Relaxed structures from a DFT study of Mo on Zr's site in ZrO2 (P42/nmc)

They can include metastable forms and reference structures, such as a clean host or a free molecule. Learned potentials proposed many of the starting structures, and made any amorphous part.

A periodic cell (MoO40Zr19, charge -2), relaxed in r2SCAN with forces of up to 0.13 eV/Å left:
60
Lattice="3.6008 7.2017 -5.2272 3.6008 7.2017 5.2272 7.2017 -3.6008 -5.2272" pbc="T T T"
O 9.902 2.688 -8.125
O 8.109 4.5 -7.566
Zr 9.953 4.514 -6.564
Zr 6.331 4.503 -6.52
O 6.334 2.706 -5.527
O 9.875 2.693 -5.527
O 6.308 6.31 -5.472
O 9.885 6.327 -5.538
O 13.507 9.897 -5.506
O 8.089 8.108 -4.993
O 8.108 0.887 -4.932
O 4.513 4.503 -4.927
O 8.098 4.511 -4.933
O 11.694 8.102 -4.947
Zr 11.729 6.275 -3.956
Zr 8.122 -0.928 -3.904
Zr 4.477 2.681 -3.942
Zr 8.104 2.699 -3.923
Zr 4.528 6.324 -3.888
Zr 8.086 6.325 -3.902
Zr 8.08 9.876 -3.888
Zr 11.704 9.9 -3.923
O 6.3 -0.894 -2.918
O 2.695 2.684 -2.851
O 6.292 2.694 -2.912
O 9.916 2.704 -2.912
O 9.908 6.289 -2.918
O 9.906 9.91 -2.897
O 6.306 6.191 -2.849
O 6.3 10.007 -2.849
O 4.494 0.902 -2.374
O 4.483 8.093 -2.431
O 8.125 8.105 -2.432
O 8.098 0.93 -2.318
O 4.476 4.479 -2.307
O 8.111 4.47 -2.318
O 11.701 8.1 -2.339
O 8.131 11.722 -2.307
Zr 2.703 0.899 -1.309
Zr 6.302 0.926 -1.324
Zr 2.676 4.498 -1.293
Zr 6.291 4.546 -1.281
Zr 9.908 4.473 -1.325
Mo 6.303 8.1 -1.306
Zr 9.857 8.088 -1.337
Zr 6.317 11.656 -1.282
O 6.303 2.703 -0.278
O 9.925 6.274 -0.311
O 2.699 2.689 -0.244
O 6.31 6.277 -0.187
O 6.299 9.924 -0.186
O 0.915 0.891 0.234
O 4.396 8.097 0.232
O 8.212 8.104 0.231
O 4.493 4.495 0.3
O 8.114 4.497 0.28
Zr 4.529 6.317 1.286
Zr 8.08 6.324 1.269
O 6.311 6.313 2.375
O 4.514 8.097 2.854

A periodic cell (MoO40Zr19, charge -1, atomic moments summing to 0.9 μB), relaxed in r2SCAN with forces of up to 0.24 eV/Å left:
60
Lattice="3.6008 7.2017 -5.2272 3.6008 7.2017 5.2272 7.2017 -3.6008 -5.2272" pbc="T T T"
O 9.893 2.607 -8.137
O 8.121 4.483 -7.563
Zr 6.312 4.496 -6.524
Zr 9.918 4.529 -6.505
O 6.36 2.71 -5.517
O 9.903 2.685 -5.526
O 6.334 6.29 -5.475
O 9.889 6.335 -5.505
O 13.542 9.88 -5.516
O 8.081 8.106 -4.951
O 8.107 0.884 -4.936
O 4.53 4.488 -4.932
O 8.142 4.51 -4.935
O 11.761 8.07 -4.946
Zr 8.098 -0.92 -3.927
Zr 4.483 2.677 -3.916
Zr 8.103 2.691 -3.917
Zr 4.501 6.303 -3.912
Zr 8.08 6.31 -3.903
Zr 11.698 6.278 -3.908
Zr 8.082 9.889 -3.896
Zr 11.693 9.878 -3.919
O 6.312 -0.902 -2.885
O 2.69 2.695 -2.864
O 6.313 2.677 -2.894
O 9.919 2.739 -2.915
O 9.889 6.281 -2.894
O 9.901 9.898 -2.889
O 6.282 9.95 -2.852
O 6.292 6.222 -2.841
O 4.469 8.031 -2.401
O 8.081 8.119 -2.364
O 4.495 0.913 -2.333
O 8.12 0.927 -2.322
O 4.499 4.45 -2.308
O 8.1 4.488 -2.318
O 11.675 8.067 -2.333
O 8.113 11.704 -2.317
Mo 6.253 8.095 -1.388
Zr 2.705 0.9 -1.282
Zr 6.315 0.921 -1.337
Zr 2.678 4.502 -1.319
Zr 6.29 4.536 -1.276
Zr 9.904 4.455 -1.331
Zr 9.862 8.085 -1.283
Zr 6.318 11.614 -1.264
O 2.718 2.706 -0.252
O 6.329 2.684 -0.265
O 9.961 6.25 -0.289
O 6.331 6.323 -0.213
O 6.415 9.84 -0.221
O 4.435 8.108 0.243
O 0.959 0.882 0.255
O 4.542 4.502 0.297
O 8.123 4.481 0.282
O 8.277 8.074 0.298
Zr 4.531 6.313 1.297
Zr 8.094 6.287 1.294
O 6.318 6.295 2.374
O 4.522 8.102 2.866

A periodic cell (MoO96Zr47, charge -1, atomic moments summing to 0.9 μB), relaxed in r2SCAN:
144
Lattice="0 -7.2017 10.4544 7.2017 -10.8025 0 7.2017 10.8025 0" pbc="T T T"
O 4.504 -6.302 0.282
O 8.101 -6.308 0.288
O 4.504 -2.694 0.286
O 8.103 -2.7 0.271
O 11.694 -2.702 0.268
O 0.891 0.903 0.256
O 4.507 0.894 0.257
O 8.107 0.904 0.276
O 11.699 0.897 0.278
O 4.495 4.5 0.287
O 8.104 4.505 0.278
O 8.106 8.102 0.282
Zr 8.114 -8.117 1.321
Zr 4.496 -4.497 1.311
Zr 8.105 -4.504 1.314
Zr 11.696 -4.506 1.314
Zr 0.914 -0.88 1.324
Zr 4.484 -0.887 1.321
Zr 8.099 -0.894 1.312
Zr 11.695 -0.901 1.311
Zr 4.484 2.677 1.327
Zr 8.104 2.704 1.314
Zr 11.702 2.698 1.31
Zr 8.107 6.307 1.314
O 6.311 -8.111 2.339
O 2.702 -4.528 2.336
O 6.299 -4.502 2.336
O 9.899 -4.476 2.338
O 6.288 -0.889 2.335
O 9.899 -0.899 2.338
O 13.5 -0.918 2.33
O 6.3 2.708 2.332
O 9.904 2.697 2.337
O 6.3 6.301 2.335
O 9.889 -8.041 2.382
O 2.708 -0.963 2.379
O 8.109 -9.948 2.835
O 4.488 0.942 2.838
O 4.504 -6.311 2.892
O 8.092 -6.279 2.902
O 0.897 -2.72 2.903
O 4.508 -2.723 2.905
O 8.095 -2.696 2.887
O 11.7 -2.703 2.888
O 8.1 0.899 2.889
O 11.705 0.895 2.891
O 4.503 4.517 2.902
O 8.102 4.497 2.892
Zr 6.33 -9.906 3.909
Zr 9.897 -6.359 3.942
Zr 2.699 -6.28 3.93
Zr 6.296 -6.302 3.919
Zr 6.303 -2.709 3.923
Zr 9.898 -2.724 3.929
Zr 13.498 -2.702 3.918
Zr 2.699 -2.641 3.946
Mo 2.695 0.903 3.901
Zr 6.268 0.901 3.911
Zr 9.899 0.898 3.923
Zr 6.302 4.505 3.922
O 6.269 -11.713 4.94
O 6.262 -8.093 4.941
O 6.354 -0.916 4.938
O 9.903 -0.909 4.945
O 6.348 2.711 4.94
O 9.909 2.706 4.949
O 9.953 -8.126 5.021
O 2.702 -4.478 4.961
O 6.311 -4.506 4.961
O 9.906 -4.524 4.957
O 13.513 -4.498 4.958
O 2.673 -0.874 5.019
O 4.485 -9.904 5.516
O 8.023 -9.893 5.468
O 4.482 -6.288 5.508
O 8.117 -6.325 5.504
O 11.723 -6.309 5.511
O 0.9 -2.686 5.514
O 4.505 -2.684 5.51
O 8.129 -2.718 5.509
O 11.688 -2.711 5.506
O 4.599 0.889 5.473
O 8.127 0.9 5.513
O 8.126 4.513 5.506
Zr 8.121 -11.678 6.527
Zr 4.5 -8.101 6.528
Zr 8.113 -8.127 6.526
Zr 11.681 -8.124 6.523
Zr 0.902 -4.49 6.536
Zr 4.496 -4.492 6.54
Zr 8.106 -4.516 6.537
Zr 11.703 -4.509 6.535
Zr 4.486 -0.878 6.53
Zr 8.1 -0.904 6.526
Zr 11.707 -0.902 6.532
Zr 8.098 2.703 6.526
O 6.303 -11.699 7.559
O 9.906 -11.706 7.597
O 2.699 -8.1 7.577
O 6.306 -8.106 7.557
O 9.897 -8.096 7.594
O 2.701 -4.504 7.584
O 6.3 -4.505 7.564
O 9.905 -4.499 7.571
O 13.503 -4.499 7.566
O 6.297 -0.899 7.559
O 9.903 -0.903 7.567
O 6.305 2.7 7.562
O 8.106 -13.513 8.13
O 4.499 -9.899 8.128
O 8.11 -9.906 8.1
O 0.899 -6.295 8.112
O 4.499 -6.304 8.114
O 8.104 -6.288 8.119
O 11.698 -6.299 8.12
O 4.499 -2.713 8.128
O 8.1 -2.706 8.121
O 11.704 -2.701 8.121
O 4.492 0.908 8.102
O 8.102 0.896 8.124
Zr 6.3 -9.902 9.145
Zr 2.697 -6.305 9.147
Zr 6.301 -6.3 9.145
Zr 13.502 -6.304 9.142
Zr 9.903 -2.697 9.149
Zr 6.303 0.903 9.145
Zr 6.302 -13.506 9.151
Zr 2.697 -9.899 9.155
Zr 9.901 -9.903 9.162
Zr 9.902 -6.301 9.154
Zr 2.703 -2.706 9.165
Zr 6.301 -2.701 9.152
O 6.293 -15.307 10.179
O 6.303 -11.701 10.175
O 9.896 -11.706 10.191
O 2.696 -8.096 10.203
O 6.317 -8.101 10.172
O 9.898 -8.101 10.189
O 13.499 -8.103 10.175
O 2.703 -4.512 10.207
O 6.306 -4.503 10.178
O 9.907 -4.498 10.181
O 6.298 -0.898 10.175
O 9.909 -0.897 10.18
